We ran DFT-r2SCAN on Ta3N5 in Cmcm and found that its formation energy from the elements is -1.3 eV atom⁻¹. Measurements on it find a formation enthalpy of -849.8 kJ/mol, or -1.101 eV/atom (powder, high-temperature oxide melt drop solution calorimetry). We ran DFT-r2SCAN on Ru<sub>16</sub>AlSi<sub>15</sub> in Fm-3m and found that its formation energy from the elements is -0.7 eV atom⁻¹.